{"formula": "ordered Mg₀.₂₅Cd₀.₂₅Zn₀.₅O", "sg": "P3m1", "xc": "GGA-PBEsol", "bulk modulus K [GPa]": 127}
{"formula": "ordered Mg₀.₅Cd₀.₂₅Zn₀.₂₅O", "sg": "R3m", "xc": "LAK", "electron effective mass [m0]": 0.30}
{"formula": "AlCo(001) slab", "sg": "C2/m", "case": "3.9 Å film", "xc": "GGA-PBEsol", "density of electronic states g(E) within roughly 0.2 eV on either side of the Fermi level [states/eV per atom]": 1.096, "spin polarisation near the Fermi level [%]": -30.84}
{"formula": "Al₃P₂As", "sg": "P3m1", "xc": "PBE+D3(BJ)", "calculated largest eigenvalue gap in the neighborhood of the Fermi level [eV]": 1.493, "calculated E_LUMO − E_HOMO [eV]": 1.493}
{"formula": "ScSbSe₂Te", "sg": "R3m", "case": "sheet, 1 layer", "xc": "optB88-vdW", "remark": "doubtful", "ionization potential (IP) [eV]": 6.5}
{"formula": "Mg₃SSeTe(11-20) slab", "sg": "P3m1", "case": "4.3 Å film", "xc": "PBE0@PBE", "calculated bandgap [eV]": 4.5}
{"formula": "CdPbCs₂Br₃Cl₃", "sg": "Pmmm", "xc": "r²SCAN", "volume per atom [Å^3/atom]": 35}
{"formula": "rutile-type CaBr₂", "sg": "P4₂/mnm", "xc": "HSE06@PBE", "calculated largest eigenvalue gap in the neighborhood of the Fermi level [eV]": 5.684, "calculated E_LUMO − E_HOMO [eV]": 5.684}
{"formula": "ordered NaCl₀.₇₅Br₀.₂₅", "sg": "Immm", "case": "Se_Cl (site 1 of 2), under -0.75% of biaxial strain in the (100) plane, 16.7% Se", "xc": "r²SCAN+rVV10", "net spin magnetization integrated over the cell [μB]": 1, "maximum local spin moment [μB]": 0.495}
{"formula": "CdPbSSe", "sg": "R3m", "case": "neutral V_Pb, 28-atom cell", "xc": "r²SCAN+rVV10", "maximum local spin moment [μB]": 0.000}
{"formula": "NiSi(010) slab", "sg": "Pmmn", "case": "9.8 Å film", "xc": "PW91", "DOS at the Fermi level [states/eV per atom]": 0.370}
{"formula": "ZnSnSb2", "sg": "I-42d", "case": "(110) surface, 6.7 Å film", "xc": "PET-OMAD-S (machine-learned potential)", "surface energy σ [J/m^2]": 0.5}
{"formula": "InSbSe₃", "sg": "R3m", "xc": "PBE+D3(BJ)", "lattice parameter a [Å]": 4.013, "cell parameter along the c axis [Å]": 27.62, "theoretical density [g/cc]": 6.122, "average nearest-neighbour interatomic distance [Å]": 2.769, "average interlayer distance d [Å]": 9.207, "measured": "InSbSe3 (α, orthorhombic): density = 6.16 g/cm³"}
{"formula": "NiFeB₂(010) slab", "sg": "Pmn2₁", "case": "15.3 Å film", "xc": "GGA-PBEsol", "remark": "doubtful", "E_vac − E_F [eV]": 4.5}
{"formula": "Cs3BiAs2F18", "sg": "P-3", "xc": "PBEsol+D3(BJ)", "remark": "doubtful", "electron effective mass [m0]": 3.08}
{"formula": "Cd3SeTe2", "sg": "Imm2", "case": "(100) surface, 9.0 Å film", "xc": "GGA-PBE", "electron affinity [eV]": 3.9}
{"formula": "ordered Hf₀.₅Zr₀.₅O₂", "sg": "P2₁/c", "xc": "GGA-PBEsol", "smallest interatomic separation [Å]": 2.073}
{"formula": "ordered Cd₀.₅Zn₀.₅O", "sg": "R3m", "case": "neutral V_O (next to 1 Cd and 3 Zn), 28-atom cell", "xc": "GGA-PBEsol", "calculated largest eigenvalue gap in the neighborhood of the Fermi level [eV]": 0.895, "calculated E_LUMO − E_HOMO [eV]": 0.895}
{"formula": "ordered Hf₀.₇₅Ti₀.₂₅S₂", "sg": "P2/m", "case": "sheet, 1 layer", "xc": "PET-OMat-S+D3(BJ) (machine-learned potential)", "cleavage energy E_cl [J/m^2]": 0.4}
{"formula": "Bi₂Te₃", "sg": "R-3m", "xc": "PBE+D3(BJ)", "volume per atom [Å^3/atom]": 34, "measured": "volume = 33.95 Å³/atom (diffraction)"}
{"formula": "orthorhombic CaH₂", "case": "neutral Fᵢ, 24-atom cell, Ca-rich", "xc": "SevenNet-0+D3(BJ) (machine-learned potential)", "energy of formation [eV]": -3.8}
{"formula": "Bi2O2Se", "sg": "I4/mmm", "case": "(100) surface, 7.7 Å film", "xc": "LDA", "electron affinity [eV]": 3.7}
{"formula": "YSi₂TaO₈", "sg": "I-4m2", "xc": "GGA-PBE", "lattice parameter a [Å]": 6.735, "cell parameter along the c axis [Å]": 5.997}
{"formula": "ordered Sc₀.₅In₀.₅N(110) slab", "sg": "P4/mmm", "case": "9.1 Å film", "xc": "PBE0", "remark": "doubtful: the step to a band edge, which was taken from another method's bands, may not hold here", "ionization potential (IP) [eV]": 4.5}
{"formula": "BiGaSr₃Ba₃O₂", "sg": "P-4m2", "xc": "r²SCAN", "density of electronic states g(E) within roughly 0.4 eV on either side of the Fermi level [states/eV per atom]": 0.241}
{"formula": "zinc-blende MgSe(110) slab", "case": "12.6 Å film", "xc": "r²SCAN", "ionization potential (IP) [eV]": 6.5}
{"formula": "TiSiC₂", "sg": "P3m1", "case": "Nb_Ti (site 2 of 3), 1 in 9", "xc": "GGA-PBE", "lattice parameter a [Å]": 3.206, "cell parameter along the c axis [Å]": 16.05, "average nearest-neighbor distance at the 4-coordinate dopant site [Å]": 2.055, "volumetric strain based on volume per atom [%]": 0.560}
{"formula": "Ga₂IrLi", "sg": "I4/mmm", "case": "under +1.5% of biaxial strain in the (001) plane", "xc": "GGA-PBEsol", "lattice parameter a [Å]": 4.330, "cell parameter along the c axis [Å]": 5.888}
{"formula": "NiPt₂Fe(110) slab", "sg": "Pmmm", "case": "8.6 Å film", "xc": "GGA-PBE", "E_vac − E_F [eV]": 5.2}
{"formula": "Zr₂CN", "sg": "P4/mmm", "case": "O_N, 1 in 8", "xc": "GGA-PBE", "density of electronic states g(E) within roughly 0.4 eV on either side of the Fermi level [states/eV per atom]": 0.251}
{"formula": "HfTe₂", "sg": "P-3m1", "xc": "LDA", "density of electronic states g(E) within roughly 0.4 eV on either side of the Fermi level [states/eV per atom]": 0.285}
{"formula": "EuF2", "sg": "Fm-3m", "case": "O substituting for F, 1 in 16", "xc": "GGA-PBEsol", "lattice parameter a [Å]": 5.723, "average nearest-neighbor distance at the 4-coordinate dopant site [Å]": 2.358, "volumetric strain based on volume per atom [%]": -1.404}